First-principles data

intermetallic Y$_3$PdAg$_2$ (P4/mmm, No. 123); LDA; atomic volume 21 A^3/atom
BaSr3O4 (P63/mmc); r2SCAN; atomic volume 18 A^3/atom
intermetallic ZrCuAl (Imma, No. 74); HSE06; atomic volume 16 A^3/atom
yttrium aluminum silicide YAlSi (P-6m2, No. 187); GAM (remark: doubtful: it relaxed to a cell whose proportions differ from the given one's by over 8%); atomic volume 18 A^3/atom [experimental value: YAlSi (Cmcm): volume 19.57 Å³/atom (diffraction)]
PtNi5 (P-6m2), +0.75% biaxial strain in the (0001) plane; MS-B86bl (remark: doubtful: the cell isn't fully relaxed); atomic volume 12 A^3/atom
tetragonal rutile SnO$_2$; r2SCAN; atomic volume 12 A^3/atom [experimental value: volume 11.97 Å³/atom (diffraction)]
BNbO$_4$ (F-43m, No. 216); PBEsol; atomic volume 18 A^3/atom [experimental value: BNbO4 (I41/amd): volume 8.81 Å³/atom (diffraction)]
calcite-type ScBO3 (R-3c); PBEsol; atomic volume 10 A^3/atom [experimental value: volume 9.93 Å³/atom (diffraction)]
CsLiMnTe2 (I-4m2), +1.6% biaxial strain in the (001) plane; HSE06 (remark: not the ground state); atomic volume 34 A^3/atom
AuLa$_2$LiO$_2$Se$_2$ (P-4m2, No. 115), (001) in-plane biaxial strain of +2.4%; vdW-DF-C09; atomic volume 19 A^3/atom
magnesium zinc oxide Mg$_3$Zn$_2$O$_5$ (R-3m, No. 166), at 6 GPa; r2SCAN; atomic volume 9 A^3/atom
RbGaH4 (F-43m); HISS; atomic volume 18 A^3/atom
MgBeGe$_2$As$_4$ (I-42m, No. 121); r²SCAN0; atomic volume 22 A^3/atom
Ge$_5$Si$_2$C (P3m1, No. 156), +1.5% [11-20] uniaxial strain; HISS; atomic volume 19 A^3/atom
Ca2IrGaN (P4/mmm); r²SCAN+SOC; atomic volume 19 A^3/atom
Mg2InHf3Ir6 (Immm); BEEF-vdW; atomic volume 17 A^3/atom